Calculated properties

DFT-r2SCAN gives ZnTi5N6 (space group C2/m) a G of 178 GPa and a Young's modulus E of 441 GPa. DFT-r2SCAN gives rhombohedral bismuth ferrite (space group R3c, No. 161) a G of 37 GPa and a Young's modulus E of 99 GPa. DFT-r2SCAN predicts that LiTlO2 (space group I41/amd, No. 141) has a G of 39 GPa and a Young's modulus E of 102 GPa. r²SCAN+rVV10 gives BaZnOSe (space group Cmcm, No. 63) a G of 37 GPa and a Young's modulus E of 93 GPa. r²SCAN+U gives Ga2VO4 (space group Imma, No. 74) a G of 83 GPa and a Young's modulus E of 220 GPa. DFT-r2SCAN gives Be2Ge2As3P (space group C2) a G of 61 GPa and a Young's modulus E of 147 GPa. DFT-r2SCAN predicts that Mg2SnN (space group P63/mmc, No. 194) has a G of 27 GPa and a Young's modulus E of 73 GPa. DFT-r2SCAN gives B3 beryllium telluride a G of 43 GPa and a Young's modulus E of 103 GPa. DFT-r2SCAN predicts that Ni2Ge (space group P63/mmc) has a G of 51 GPa and a Young's modulus E of 142 GPa. DFT-r2SCAN gives SrGa2Se4 (space group Cccm) a G of 21 GPa and a Young's modulus E of 51 GPa. DFT-r2SCAN gives MnPdAs (space group Pnma, No. 62) a G of 25 GPa and a Young's modulus E of 69 GPa. DFT-r2SCAN predicts that Ca2PtSi2 (space group Immm, No. 71) has a G of 52 GPa and a Young's modulus E of 129 GPa. DFT-r2SCAN predicts that LiCuF2 (space group R-3m, No. 166) has a G of 29 GPa and a Young's modulus E of 76 GPa. DFT-r2SCAN predicts that Cu2ZrSn (space group P63/mmc, No. 194) has a G of 55 GPa and a Young's modulus E of 144 GPa. DFT-r2SCAN predicts that GeSi2O6 (space group C2/c, No. 15) has a G of 25 GPa and a Young's modulus E of 57 GPa. DFT-r2SCAN gives Na2BaSiS4 (space group I-42m, No. 121) a G of 15 GPa and a Young's modulus E of 40 GPa. When Sc2Si2O7 (C2/m) is measured, the Young's modulus is 229 GPa (beta (type C), ceramic, 300 K, nanoindentation). DFT-r2SCAN predicts that thortveitite (Sc2Si2O7) (space group C2/m) has a G of 78 GPa and a Young's modulus E of 204 GPa. DFT-r2SCAN predicts that TiTa2C3 (space group P-3m1, No. 164) has a G of 225 GPa and a Young's modulus E of 543 GPa. In experiments on Ba3Zr2S7 (P42/mnm), the Young's modulus is 69 GPa (nanoindentation of a single crystal). DFT-r2SCAN predicts that Ba3Zr2S7 (space group I4/mmm) has a G of 34 GPa and a Young's modulus E of 86 GPa. DFT-r2SCAN predicts that Sr2MnO4 (space group I4/mmm) has a G of 85 GPa and a Young's modulus E of 211 GPa. DFT-r2SCAN predicts that ZnBeGe2N4 (space group I-4, No. 82) has a G of 124.3 GPa and a Young's modulus E of 308 GPa. DFT-r2SCAN predicts that YMn2Pd9 (space group P4/mmm) has a G of 53 GPa and a Young's modulus E of 143 GPa. r²SCAN+U gives Li9Mn10O20 (space group P-1, No. 2) a G of 64 GPa and a Young's modulus E of 159 GPa. DFT-r2SCAN predicts that dichromium carbide (space group Pbcn, No. 60) has a G of 108 GPa and a Young's modulus E of 258 GPa.